Simulation summary

α-SeO₂, shear strain of +6.75% between the [110] and [001] directions; MGGAC; median of the optical transition energies: 7.814 eV
ZrMo₂ (Fd-3m), in the ZrCo₂ lattice; MACE-MPA-0 (machine-learned potential); bulk elastic modulus: 427 GPa; vs experiment: unstrained ZrMo2 (C15, Fd-3m): bulk modulus 200.4 GPa (sample with 5% Mo second phase, 0.7% porosity, ultrasonic velocities)
C₂H₆N₁₀O₂ (P-1); HSE06+D3 (remark: doubtful: two programs disagree under rVV10); electron effective mass m*: 2.75 m₀
B4PAsBiSb (Pm); r2SCAN0; calculated lowest direct bandgap: 1.710 eV
Cs₂SnF₄I₂ (I4/mmm); r2SCAN; D_calc: 4.440 g cm⁻³; average nearest-neighbor distance: 2.537 angstrom; lattice constant a: 7.582 angstrom; cell length c: 9.295 angstrom; average distance from the F site to the atoms in its nearest-neighbour shell: 2.005 angstrom
Ti₃Si₅Ge (C2); r2SCAN; DOS within ~0.2 eV of EF: 0.390 states/eV per atom; modulus of rigidity (Hill average): 124.1 GPa; polycrystalline Young's modulus (Hill): 290.2 GPa; Poisson's ratio (Voigt–Reuss–Hill average): 0.169; aggregate compressional wave velocity VP: 8.223 km/s; polycrystalline transverse sound velocity: 5.190 km/s
Cd₄SSe₂Te (P-4m2), uniaxial [001] strain of -1%; PBE0-1/3; calculated VBM–CBM gap: 2.62 eV
PtNb₂S₆ (P1); PET-OMAD-S (machine-learned potential) (remark: doubtful: it includes the strain energy of another functional's geometry); E_form: -0.82 eV atom⁻¹
SrMg₂As₂O₈ (P-3); PBEsol; electron effective mass m*: 0.47 m₀
La₄Ag₂InGa (R-3m); r2SCAN; E_form: -0.47 eV atom⁻¹
Fe₃CoNi₄ (P4/mmm), in the Fe₃CoPt₄ lattice; N12; DOS within ~0.2 eV of EF: 1.071 states/eV per atom; DOS spin polarization near EF: -68.48 %; maximum local spin moment: 2.771 μB
SrCa₃Ge₆ (Pm); HISS; calculated VBM–CBM gap: 0.00 eV
Cu₃Sn (I4/mmm); HSE06; V/N: 14.4 Å3/atom; vs experiment: Cu3Sn (Cmcm): volume 14.29 Å³/atom (293 K, diffraction)
MnRu4Ge3 (I4/mmm); PBEsol+DMFT; calculated VBM–CBM gap: 0.00 eV
Fe₃Sn (P6₃/mmc); PBEsol; V/N: 13.2 Å3/atom; vs experiment: volume 13.98 Å³/atom (diffraction)
C₅H₄N₂O₃Se₂ (P-1), external pressure of 2 GPa; r2SCAN+D3(BJ); harmonic mean of the directional hole effective masses: 1.921 m₀